Q: What does r2SCAN meta-GGA give for rock-salt MgS (space group Fm-3m)?
A: The isotropic shear modulus is 57.5 GPa, the polycrystalline elastic modulus E is 139 GPa, the isotropic Poisson's ratio is 0.209, the elastic constant C11 is 151 GPa, the elastic constant C12 is 44.0 GPa and the elastic constant C13 is 44.0 GPa.

In the lab, HfB2 (P6/mmm) shows a shear modulus of 236 GPa (hexagonal, average shear modulus), a Young's modulus of 500 GPa (polycrystal) and a Poisson's ratio of 0.12 (AlB2 type).
Q: What does GGA-PBEsol give for AlB2-type HfB2 (space group P6/mmm)?
A: The isotropic shear modulus is 254 GPa, the polycrystalline elastic modulus E is 577 GPa, the isotropic Poisson's ratio is 0.133, the elastic constant C11 is 622 GPa, the elastic constant C12 is 67.7 GPa and the elastic constant C13 is 130 GPa.

When ScAl3 (Pm-3m) is measured, the shear modulus is 68.4 GPa (polycrystal, ultrasonic pulse echo), the Young's modulus is 166 GPa (L1_2, 298 K) and the Poisson's ratio is 0.22 (L1_2, 298 K).
Task: estimate the PBE+D3 result for L12 ScAl3 (space group Pm-3m).
Answer: isotropic shear modulus 79.8 GPa, polycrystalline elastic modulus E 187 GPa, isotropic Poisson's ratio 0.171, elastic constant C11 197 GPa, elastic constant C12 43.3 GPa and elastic constant C13 43.3 GPa

Task: estimate the B3LYP result for skutterudite RhSb3.
Answer: isotropic shear modulus 56.4 GPa, polycrystalline elastic modulus E 139 GPa, isotropic Poisson's ratio 0.230, elastic constant C11 172 GPa, elastic constant C12 42.0 GPa and elastic constant C13 42.0 GPa

Task: estimate the AM05 result for rock-salt LaTe (space group Fm-3m).
Answer: isotropic shear modulus 22.9 GPa, polycrystalline elastic modulus E 61.0 GPa, isotropic Poisson's ratio 0.331, elastic constant C11 156 GPa, elastic constant C12 12.4 GPa and elastic constant C13 12.4 GPa

Experimentally, Ba2YCu3O7 (Pmmm) has a shear modulus of 38.9 GPa (207 K, bulk YBCO with microcracks), a Young's modulus of 182 GPa (orthorhombic, 300 K, self-flux grown, AFM force spectroscopy) and a Poisson's ratio of 0.26 (nominal oxygen content).
Q: What does r²SCAN+U give for Ba2YCu3O7 (space group Pmmm)?
A: The isotropic shear modulus is 64.0 GPa, the polycrystalline elastic modulus E is 163 GPa, the isotropic Poisson's ratio is 0.276, the elastic constant C11 is 235 GPa, the elastic constant C12 is 121 GPa and the elastic constant C13 is 59.9 GPa.

Q: What does r2SCAN meta-GGA give for η-TiNi3 (space group P6_3/mmc)?
A: The isotropic shear modulus is 109 GPa, the polycrystalline elastic modulus E is 279 GPa, the isotropic Poisson's ratio is 0.283, the elastic constant C11 is 372 GPa, the elastic constant C12 is 147 GPa and the elastic constant C13 is 121 GPa.

In the lab, Be3Al2Si6O18 (P6/mcc) shows a shear modulus of 78.8 GPa (beryl, single crystal, 298 K), a Poisson's ratio of 0.309 (beryl, single crystal, 298 K, sample of density 2.698 g/cm3, Hill average from single-crystal elastic constants, ultrasonic pulse), a C11 of 297.1 GPa (beryl), a C12 of 123.8 GPa (beryl, single crystal, 298 K) and a C13 of 118.5 GPa (hexagonal, single crystal, 298 K).
Task: estimate the vdW-DF-cx result for Be3Al2Si6O18 beryl.
Answer: isotropic shear modulus 71.7 GPa, polycrystalline elastic modulus E 189 GPa, isotropic Poisson's ratio 0.318, elastic constant C11 288 GPa, elastic constant C12 125 GPa and elastic constant C13 116 GPa

Experiment gives KMnF3 (Pm-3m) a shear modulus of 30.96 GPa (perovskite, single crystal, 298 K, Hill average of single-crystal constants, ultrasonic pulse), a Poisson's ratio of 0.294 (cubic perovskite, 298 K, Hill average of single-crystal elastic constants, ultrasonic pulse), a C11 of 114.6 GPa (cubic, single crystal, Brillouin scattering) and a C12 of 40.5 GPa (cubic, single crystal, Brillouin scattering).
Q: What does AM05 give for cubic KMnF3?
A: The isotropic shear modulus is 27.7 GPa, the polycrystalline elastic modulus E is 72.7 GPa, the isotropic Poisson's ratio is 0.311, the elastic constant C11 is 110 GPa, the elastic constant C12 is 41.1 GPa and the elastic constant C13 is 41.1 GPa.

As measured, B4C (R-3m) has a shear modulus of 186.5 GPa (298 K, average of two sources), a Young's modulus of 450 GPa (technical ceramic) and a Poisson's ratio of 0.17 (ceramic, density 2.52 g/cm3).
Q: What does r²SCAN+D3 give for rhombohedral B4C?
A: The isotropic shear modulus is 190 GPa, the polycrystalline elastic modulus E is 449 GPa, the isotropic Poisson's ratio is 0.183, the elastic constant C11 is 528 GPa, the elastic constant C12 is 115 GPa and the elastic constant C13 is 72.4 GPa.

When V (Im-3m) is measured, the shear modulus is 46.6 GPa (bcc), the Young's modulus is 127.6 GPa (A2), the Poisson's ratio is 0.361 (bcc, polycrystal), the C11 is 228 GPa (single crystal, 300 K) and the C12 is 119.1 GPa (cubic, single crystal, 200 K).
Task: estimate the optB86b-vdW result for V (space group Im-3m).
Answer: isotropic shear modulus 28.5 GPa, polycrystalline elastic modulus E 81.5 GPa, isotropic Poisson's ratio 0.429, elastic constant C11 276 GPa, elastic constant C12 148 GPa and elastic constant C13 148 GPa

Q: What does r²SCAN0 give for skutterudite LaRu4P12?
A: The isotropic shear modulus is 120 GPa, the polycrystalline elastic modulus E is 297 GPa, the isotropic Poisson's ratio is 0.241, the elastic constant C11 is 341 GPa, the elastic constant C12 is 116 GPa and the elastic constant C13 is 116 GPa.

Task: estimate the r2SCAN meta-GGA result for TbN (space group Fm-3m).
Answer: isotropic shear modulus 128 GPa, polycrystalline elastic modulus E 307 GPa, isotropic Poisson's ratio 0.201, elastic constant C11 344 GPa, elastic constant C12 84.8 GPa and elastic constant C13 84.8 GPa

When AgI (P63mc) is measured, the shear modulus is 4.4 GPa (β), the Young's modulus is 12 GPa (β), the Poisson's ratio is 0.4 (β), the C11 is 29.3 GPa (wurtzite, 298 K), the C12 is 21.3 GPa (295 K) and the C13 is 19.6 GPa (β, single crystal, 298 K, constant electric field).
Task: estimate the r²SCAN+D3 result for beta-AgI (space group P6_3mc).
Answer: isotropic shear modulus 4.31 GPa, polycrystalline elastic modulus E 12.4 GPa, isotropic Poisson's ratio 0.434, elastic constant C11 36.9 GPa, elastic constant C12 29.2 GPa and elastic constant C13 27.0 GPa

In experiments on NbC (Fm-3m), the shear modulus is 198 GPa (room-temperature experiment of Brown et al. 1966), the Young's modulus is 580 GPa, the Poisson's ratio is 0.21 (fcc), the C11 is 620 GPa (rock salt, single crystal) and the C12 is 200 GPa (rock salt, single crystal).
Task: estimate the vdW-DF-cx result for B1 NbC.
Answer: isotropic shear modulus 214 GPa, polycrystalline elastic modulus E 524 GPa, isotropic Poisson's ratio 0.224, elastic constant C11 710 GPa, elastic constant C12 120 GPa and elastic constant C13 120 GPa

In the lab, VN (Fm-3m) shows a shear modulus of 159 GPa (isotropic average) and a Young's modulus of 357 GPa (NaCl type). In the lab, VN (Fm-3m) shows a Poisson's ratio of 0.256 (film, VRH average of measured elastic constants).
Q: What does B3LYP give for rock-salt VN (space group Fm-3m)?
A: The isotropic shear modulus is 179 GPa, the polycrystalline elastic modulus E is 434 GPa and the isotropic Poisson's ratio is 0.209.

In experiments on YB6 (Pm-3m), the Young's modulus is 383 GPa.
Q: What does vdW-DF3-opt2 give for YB6 (space group Pm-3m)?
A: The isotropic shear modulus is 78.6 GPa, the polycrystalline elastic modulus E is 205 GPa, the isotropic Poisson's ratio is 0.305, the elastic constant C11 is 468 GPa, the elastic constant C12 is 29.4 GPa and the elastic constant C13 is 29.4 GPa.

Task: estimate the revPBE result for CdSiP2 chalcopyrite.
Answer: isotropic shear modulus 38.5 GPa, polycrystalline elastic modulus E 97.7 GPa, isotropic Poisson's ratio 0.268, elastic constant C11 110 GPa, elastic constant C12 48.2 GPa and elastic constant C13 55.2 GPa

Experiment gives TiAl (γ, P4/mmm) a shear modulus of 70.1 GPa, a Young's modulus of 170 GPa (approximate value) and a Poisson's ratio of 0.238.
Q: What does RPBE give for γ-TiAl?
A: The isotropic shear modulus is 68.0 GPa, the polycrystalline elastic modulus E is 169 GPa, the isotropic Poisson's ratio is 0.241, the elastic constant C11 is 193 GPa, the elastic constant C12 is 55.3 GPa and the elastic constant C13 is 79.0 GPa.

When RbCaF3 (Pm-3m) is measured, the shear modulus is 27.28 GPa (perovskite, 298 K, Hill average of measured single-crystal constants, ultrasonic pulse).
Task: estimate the r2SCAN meta-GGA result for cubic perovskite RbCaF3.
Answer: isotropic shear modulus 29.9 GPa, polycrystalline elastic modulus E 76.0 GPa, elastic constant C11 122 GPa, elastic constant C12 21.9 GPa, elastic constant C13 21.9 GPa and elastic constant C33 122 GPa

Task: estimate the HSEsol result for IrAs3 (space group Im-3).
Answer: isotropic shear modulus 105 GPa, polycrystalline elastic modulus E 259 GPa, isotropic Poisson's ratio 0.232, elastic constant C11 313 GPa, elastic constant C12 85.1 GPa and elastic constant C13 85.1 GPa

Task: estimate the BEEF-vdW result for C14 TiCr2 (space group P6_3/mmc).
Answer: isotropic shear modulus 70.7 GPa, polycrystalline elastic modulus E 189 GPa, isotropic Poisson's ratio 0.339, elastic constant C11 311 GPa, elastic constant C12 139 GPa and elastic constant C13 145 GPa

In experiments on RbF (Fm-3m), the shear modulus is 12.7 GPa (single crystal, Voigt-Reuss-Hill average of single-crystal constants), the Young's modulus is 33.35 GPa (NaCl structure, polycrystal, 298 K, Voigt-Reuss-Hill average of single-crystal constants, from single-crystal elastic constants), the Poisson's ratio is 0.276 (298.15 K), the C11 is 57 GPa (rock salt, single crystal) and the C12 is 12.55 GPa (NaCl structure, single crystal, adiabatic, extrapolated to 0 K).
Q: What does r2SCAN meta-GGA give for B1 RbF?
A: The isotropic shear modulus is 14.5 GPa, the polycrystalline elastic modulus E is 37.4 GPa, the isotropic Poisson's ratio is 0.290, the elastic constant C11 is 64.4 GPa, the elastic constant C12 is 12.3 GPa and the elastic constant C13 is 12.3 GPa.

Measurements on TiCoSb (F-43m) find a Young's modulus of 196 GPa (half-Heusler, polycrystal, spark plasma sintered, PEM).
Q: What does BLYP give for half-Heusler TiCoSb?
A: The isotropic shear modulus is 64.7 GPa, the polycrystalline elastic modulus E is 165 GPa, the isotropic Poisson's ratio is 0.277, the elastic constant C11 is 224 GPa, the elastic constant C12 is 73.3 GPa and the elastic constant C13 is 73.3 GPa.

Experiment gives Re (P63/mmc) a shear modulus of 180 GPa (polycrystal), a Young's modulus of 470 GPa (soft), a Poisson's ratio of 0.286 (hcp (A3)), a C11 of 618.2 GPa (hexagonal, single crystal, 298 K), a C12 of 275.3 GPa (hexagonal, single crystal, 298 K) and a C13 of 195.9 GPa (hexagonal, single crystal, 293 K, ultrasonic).
Q: What does GGA-PBE give for hcp Re?
A: The isotropic shear modulus is 174 GPa, the polycrystalline elastic modulus E is 451 GPa, the isotropic Poisson's ratio is 0.295, the elastic constant C11 is 615 GPa, the elastic constant C12 is 271 GPa and the elastic constant C13 is 216 GPa.

Task: estimate the revPBE result for CoP (space group Pnma).
Answer: isotropic shear modulus 106 GPa, polycrystalline elastic modulus E 267 GPa, isotropic Poisson's ratio 0.262, elastic constant C11 337 GPa, elastic constant C12 129 GPa and elastic constant C13 112 GPa

Experimentally, CaFeSi2O6 (C2/c) has a shear modulus of 61 GPa (hedenbergite).
Task: estimate the r²SCAN+D3 result for hedenbergite (CaFeSi2O6).
Answer: isotropic shear modulus 58.5 GPa, polycrystalline elastic modulus E 151 GPa, isotropic Poisson's ratio 0.296, elastic constant C11 226 GPa, elastic constant C12 95.9 GPa and elastic constant C13 73.2 GPa

In experiments on Sc2O3 (Ia-3), the shear modulus is 90.52 GPa (sonic resonance), the Young's modulus is 200 GPa (cubic) and the Poisson's ratio is 0.288 (polycrystal, 99.8% dense, ultrasonic pulse-echo).
Q: What does HSE06+D3 give for bixbyite Sc2O3?
A: The isotropic shear modulus is 91.0 GPa, the polycrystalline elastic modulus E is 236 GPa, the isotropic Poisson's ratio is 0.296, the elastic constant C11 is 301 GPa, the elastic constant C12 is 138 GPa and the elastic constant C13 is 138 GPa.

Task: estimate the GGA-PBEsol result for Cs2W3O9(TeO3) (space group P6_3).
Answer: isotropic shear modulus 28.0 GPa, polycrystalline elastic modulus E 71.8 GPa, isotropic Poisson's ratio 0.283, elastic constant C11 159 GPa, elastic constant C12 60.9 GPa and elastic constant C13 28.5 GPa

Experimentally, TlBr (Pm-3m) has a shear modulus of 8.8 GPa, a Young's modulus of 24 GPa, a Poisson's ratio of 0.33, a C11 of 37.6 GPa (cubic, single crystal, 298 K) and a C12 of 14.58 GPa (cubic, single crystal, 298 K).
Task: estimate the revTPSS result for CsCl-type TlBr.
Answer: isotropic shear modulus 11.6 GPa, polycrystalline elastic modulus E 30.0 GPa, isotropic Poisson's ratio 0.291, elastic constant C11 40.4 GPa, elastic constant C12 15.8 GPa and elastic constant C13 15.8 GPa

Task: estimate the r2SCAN meta-GGA result for Fe2As (space group P4/nmm).
Answer: isotropic shear modulus 33.6 GPa, polycrystalline elastic modulus E 91.4 GPa, isotropic Poisson's ratio 0.357, elastic constant C11 147 GPa, elastic constant C12 73.6 GPa and elastic constant C13 84.4 GPa

Task: estimate the rVV10 result for Ba4Ru3O10 (space group Cmce).
Answer: isotropic shear modulus 44.3 GPa, polycrystalline elastic modulus E 116 GPa, isotropic Poisson's ratio 0.315, elastic constant C11 172 GPa, elastic constant C12 73.5 GPa and elastic constant C13 67.4 GPa